Simulation summary

red lead (Pb₃O₄) by PW91 => computed largest eigenvalue gap in the neighborhood of the Fermi level 1.004 eV, computed highest occupied to lowest unoccupied eigenvalue gap 1.004 eV; vs observed: band gap 2.25 eV (red lead)
molybdenite (MoS₂) (P6₃/mmc), at a (0001) biaxial strain of +1% by PBE0 => computed largest eigenvalue gap in the neighborhood of the Fermi level 1.933 eV, computed highest occupied to lowest unoccupied eigenvalue gap 1.933 eV
SiC (P3m1), Sb at the Si position (site 2 of 5), 1 out of 20 by GFN1-xTB (tight binding) => computed largest eigenvalue gap in the neighborhood of the Fermi level 1.754 eV, computed highest occupied to lowest unoccupied eigenvalue gap 0.000 eV; vs observed: undoped SiC (α (mainly 6H), P63mc): band gap 2.86 eV (298 K)
ordered Al₀.₅In₀.₂₅Ga₀.₂₅Se, neutral Se vacancy defect (next to 2 Al and 1 Ga) in a sheet, calculated in a cell of 32 atoms by HSE06@PBE => computed largest eigenvalue gap in the neighborhood of the Fermi level 1.681 eV, computed highest occupied to lowest unoccupied eigenvalue gap 1.681 eV
ordered MoS₀.₇₅Te₁.₂₅ (Cm), Se at the S position (site 3 of 3), 1 out of 6 by rVV10 => computed largest eigenvalue gap in the neighborhood of the Fermi level 0.501 eV, computed highest occupied to lowest unoccupied eigenvalue gap 0.501 eV
ZnSiN₂ (R3m), S at the N position (next to 1 Si), 1 out of 14 by GGA-PBE => computed largest eigenvalue gap in the neighborhood of the Fermi level 0.554 eV, computed highest occupied to lowest unoccupied eigenvalue gap 0.000 eV
KMgH₃ (Pm3̄m) by GGA-PBE => computed largest eigenvalue gap in the neighborhood of the Fermi level 2.596 eV, computed highest occupied to lowest unoccupied eigenvalue gap 2.596 eV
ordered In₀.₅Ga₀.₂₅Al₀.₂₅N (P2₁), Fe at the Ga position, 1 out of 4 by HSE => computed largest eigenvalue gap in the neighborhood of the Fermi level 1.917 eV, computed highest occupied to lowest unoccupied eigenvalue gap 1.917 eV, cell spin magnetic moment 5 Bohr magnetons, highest spin magnetic moment among all atomic sites 3.727 Bohr magnetons
CaMgC₂N₄ (C2/m) by HSEsol => computed largest eigenvalue gap in the neighborhood of the Fermi level 4.762 eV, computed highest occupied to lowest unoccupied eigenvalue gap 4.762 eV
BaSnP2O8 (C2/m), neutral O interstitial, 36-atom cell by HSEsol => computed largest eigenvalue gap in the neighborhood of the Fermi level 5.853 eV, computed highest occupied to lowest unoccupied eigenvalue gap 5.853 eV; vs observed: undoped BaSnP2O8 (C2/m): optical gap 3.65 eV (UV absorption edge, UV-Vis absorption)
GaAl₂N₃ (Cmc2₁) by GGA-PBEsol => computed largest eigenvalue gap in the neighborhood of the Fermi level 3.204 eV, computed highest occupied to lowest unoccupied eigenvalue gap 3.204 eV; vs observed: GaAl2N3 (alloy, P63mc): band gap 4.87 eV (film, optical transmittance and reflectance)
LiGaO₂ (Pna2₁) by mBJ => computed largest eigenvalue gap in the neighborhood of the Fermi level 5.507 eV, computed highest occupied to lowest unoccupied eigenvalue gap 5.507 eV; vs observed: optical gap 5.6 eV (at an unstated temperature, on a sample made by ion exchange)